{"formula": "(112̄0)-oriented trigonal PbGeTeO₆ surface", "sg": "P312", "case": "5.1 Å slab", "xc": "r2SCAN+rVV10", "calculated lowest direct band-gap energy E_dir [eV]": 3.245}
{"formula": "(100)-oriented orthorhombic MgCdZnS₃ surface", "sg": "Imm2", "case": "7.9 Å slab", "xc": "HSE06 hybrid DFT", "calculated lowest direct band-gap energy E_dir [eV]": 3.280}
{"formula": "monoclinic InGa₅Te₄S₂", "sg": "Cm", "case": "two-dimensional (2D) nanosheet, 1 monolayer", "xc": "r2SCAN+D4", "calculated lowest direct band-gap energy E_dir [eV]": 1.923}
{"formula": "MgZnO2", "sg": "Pmma", "case": "(100) surface, 19.1 Å film", "experiment": "MgZnO2 (alloy, P63mc): band gap = 4.5 eV (film)", "xc": "HSE12", "calculated lowest direct band-gap energy E_dir [eV]": 4.627}
{"formula": "KAg2VO4", "sg": "I-42m", "case": "(100) surface, 5.8 Å film", "xc": "DFT (PBEsol)", "calculated lowest direct band-gap energy E_dir [eV]": 1.005}
{"formula": "Mg2C", "sg": "Fm-3m", "case": "(110) surface, 11.5 Å film", "xc": "HSE06 hybrid DFT", "calculated lowest direct band-gap energy E_dir [eV]": 1.184}
{"formula": "hexagonal SrPdTe", "sg": "P6̄m2", "xc": "HSE06 hybrid DFT", "remark": "doubtful", "calculated lowest direct band-gap energy E_dir [eV]": 0.501}
{"formula": "(100)-oriented tetragonal Cd₂Hg₂ZnSe₅ surface", "sg": "I4̄m2", "case": "4.2 Å slab", "xc": "HISS", "calculated lowest direct band-gap energy E_dir [eV]": 2.511}
{"formula": "(001)-oriented orthorhombic inverse perovskite Sr₃SiO surface", "case": "10.6 Å slab", "experiment": "bulk Sr3SiO (Pnma): band gap = 0.84 eV (powder, diffuse reflectance)", "xc": "AM05", "remark": "doubtful", "calculated lowest direct band-gap energy E_dir [eV]": 0.448}
{"formula": "orthorhombic Mg₂Cd₃S₅", "sg": "Imm2", "xc": "HSE06 hybrid DFT", "calculated lowest direct band-gap energy E_dir [eV]": 2.736}
{"formula": "(100)-oriented orthorhombic Ca₂HfO₄ surface", "sg": "Pbam", "case": "14.2 Å slab", "xc": "DFT-LDA", "calculated lowest direct band-gap energy E_dir [eV]": 2.628}
{"formula": "(001)-oriented monoclinic Zn₂WO₄ surface", "sg": "C2/c", "case": "6.5 Å slab", "xc": "DFT (PBEsol)", "remark": "doubtful: the cells may differ in a second way, such as a distortion that only some of them made, so their differences needn't come from the stated change", "calculated lowest direct band-gap energy E_dir [eV]": 1.669}